[r2SCAN+rVV10] Pt2B (#194): magnetic moment = 0.00 Bohr magnetons per atom
[BEEF-vdW] CaCu5-type LaNi5 (#191): magnetic moment = 0.25 Bohr magnetons per atom
[AM05] NbCo3 (#186): magnetic moment = 0.45 Bohr magnetons per atom; vs measured: NbCo3 (C15, Fd-3m): saturation moment per atom 0.128 μB
[rev-vdW-DF2] EuSe2 (#140) (remark: in its own antiferromagnetic order): magnetic moment = 0.00 Bohr magnetons per atom; vs measured: saturation moment per atom 2.333 μB (tetragonal, single crystal, in a saturating field, 2 K, isothermal magnetisation)